Computed values

| compound | space group | case | theory | remark | result | lab value |
|---|---|---|---|---|---|---|
| WGa4 | Immm | - | PET-OMat-S (machine-learned potential) | - | cell volume per atom 17.5 Å^3/atom | - |
| Zr3Ge3N8 | C2, #5 | +1% biaxial strain parallel to (100), zero out-of-plane strain | B3LYP | - | theoretical band-gap energy 3.16 eV | - |
| KCrAs | P4/nmm | - | r2SCAN | - | theoretical band-gap energy 0.00 eV | - |
| Ca2Fe2PbO7 | Cmc21 | - | PBE+U | - | lattice constant a 19.66 Å; unit-cell edge length b 5.422 Å; c-axis length 5.618 Å | - |
| rocksalt MgS | Fm-3m, #225 | +2.25% biaxial strain parallel to (111), zero out-of-plane strain | GW (G0W0@PBE) | - | theoretical band-gap energy 4.01 eV | - |
| ordered Sn0.5Si0.5O2 | F-43m, #216 | - | PBEsol | doubtful | directional harmonic mean hole mass ⟨1/mh*⟩⁻¹ 2.507 m0 | - |
| PbHfO3 | R3m | +1% biaxial strain in the (0001) plane | PBE | - | cell volume per atom 14.8 Å^3/atom | unstrained PbHfO3 (Pbam): volume 14.12 Å³/atom (diffraction) |
| rock-salt LaS | Fm-3m | +2% biaxial strain in the (001) plane | PBEsol | - | electronic density of states near the Fermi level (within about 0.2 eV) 0.616 states/eV per atom; ⟨vF⟩ 6.492 10⁵ m/s | - |
| HfGeZrTiO8 | I-4 | - | PBEsol | - | theoretical lowest direct band-gap energy E_dir 3.466 eV | - |
| SnSi2O6 | C222, #21 | same cell size and shape as GeSi2O6 | r2SCAN | - | average electron effective mass 0.62 m0 | - |
| BiSbTe3 | Immm, #71 | - | TPSS | - | electronic density of states near the Fermi level (within about 0.2 eV) 0.640 states/eV per atom | - |
| Co3NiSi8 | C2/m | - | PBE | - | lattice constant a 12.63 Å; unit-cell edge length b 3.804 Å; c-axis length 6.584 Å; density 4.905 g/cm^3; mean nearest-neighbor separation 2.319 Å; interaxial angle β in the conventional cell 100.1 ° | - |
| SnMoS4 | P2/m, #10 | - | vdW-DF | without LO-TO splitting | top zone-centre optical mode 324 cm^-1 | - |
| Zn2GeS3 | P3m1 | - | rev-vdW-DF2 | - | theoretical band-gap energy 0.93 eV | - |
| ReVSTe3 | P3m1, #156 | - | r2SCAN | - | electronic density of states near the Fermi level (within about 0.2 eV) 0.845 states/eV per atom | - |
| NbZrCN | P4/mmm, #123 | (001) biaxial strain, ε = +1% | PBE | - | electronic density of states near the Fermi level (within about 0.2 eV) 0.382 states/eV per atom; ⟨vF⟩ 7.525 10⁵ m/s; strain-induced change in total energy 4.317 meV/atom; average in-plane stress (σxx + σyy)/2 (tensile > 0) 5.987 GPa | - |
| PtZnAs2 | R3m, #160 | - | PET-MAD-S 1.6 (machine-learned potential) | without LO-TO splitting | top zone-centre optical mode 253 cm^-1 | - |
| Pt2EuSe3 | P4_12_12, #92 | - | PBE+U | - | cell volume per atom 26.8 Å^3/atom | - |
| SrBaNBr | R3m, #160 | - | PBEsol | - | cell volume per atom 26.2 Å^3/atom | - |
| TaHfCSi | R3m, #160 | - | PBE | doubtful: it includes the strain energy of another functional's geometry | E_form -0.60 eV atom⁻¹ | - |
| GaAl7N8 | P3m1 | at 4.5 GPa | LDA | - | directional harmonic mean hole mass ⟨1/mh*⟩⁻¹ 0.784 m0 | - |
| TiSi2O6 | C2, #5 | - | PBE | - | density 2.400 g/cm^3; mean nearest-neighbor separation 1.653 Å; lattice constant a 9.480 Å; unit-cell edge length b 5.058 Å; c-axis length 5.774 Å; interaxial angle β in the conventional cell 91.17 ° | - |
| orthorhombic-I HfO2 | - | - | SCAN | doubtful: it includes the strain energy of another functional's geometry | ΔE relative to Pca21 -11.29 meV/atom | - |
| LaOBiS2 | P4/nmm, #129 | under uniaxial strain of -0.75% in the [110] direction | PBE+rVV10L | - | theoretical band-gap energy 0.86 eV | unstrained LaOBiS2 (layered BiS2-type, P4/nmm): band gap 1.1 eV (ceramic, 300 K, ultraviolet photoemission) |
| TaC | P-6m2 | on the lattice of TaN | PBE | - | electronic density of states near the Fermi level (within about 0.2 eV) 0.751 states/eV per atom; ⟨vF⟩ 4.020 10⁵ m/s | - |
| half-Heusler BiPtDy | - | (001) biaxial strain, ε = -0.5% | PET-OMat-S (machine-learned potential) | - | cell volume per atom 25.4 Å^3/atom | - |
| Sr2HfZrO6 | Amm2 | - | PBEsol | - | average electron effective mass 0.66 m0 | - |
| ordered W0.5Mo0.5O2 | Cm, #8 | at 4.5 GPa | PBE+D3(BJ) | doubtful | average electron effective mass 0.64 m0 | - |
| FeCuC2O6 | R-3, #148 | (0001) biaxial strain, ε = -0.75% | PBE | - | out-of-plane strain ε⊥ for the (0001) orientation 0.796 % | - |
| ordered CuInS1.5Se0.5 | C2, #5 | -1.5% biaxial strain parallel to (001), zero out-of-plane strain | SevenNet-l3i5 (machine-learned potential) | - | strain-induced change in total energy 4.540 meV/atom; average in-plane stress (σxx + σyy)/2 (tensile > 0) -2.215 GPa | - |
| MoZrN2 | P-6m2, #187 | (0001) biaxial strain, ε = +1% | PBEsol | - | lattice constant a 3.008 Å; c-axis length 5.521 Å; density 8.257 g/cm^3; mean nearest-neighbor separation 2.187 Å; d_min(Zr–first shell) 2.287 Å; longest Zr–X distance (X = first-shell neighbor) 2.287 Å | - |
| Zr2GeSiO8 | Cmmm | - | rigid-ion Morse (force field) | - | cell volume per atom 10.8 Å^3/atom | - |